Calculated properties

r²SCAN, corrected for spin-orbit coupling gives USi3 [Pm-3m] a formation energy of -0.34 eV/atom. As measured, it has a formation enthalpy of -132.2 kJ/mol (direct-reaction calorimetry).
r²SCAN+D3 gives CdO [Fm-3m] a longitudinal speed of sound of 5.23 km/s, a transverse speed of sound of 2.58 km/s and a Debye temperature of 368 K. When it is measured, the Debye temperature is 255 K (NaCl type, 298 K, diffraction, X-ray Debye-Waller factors).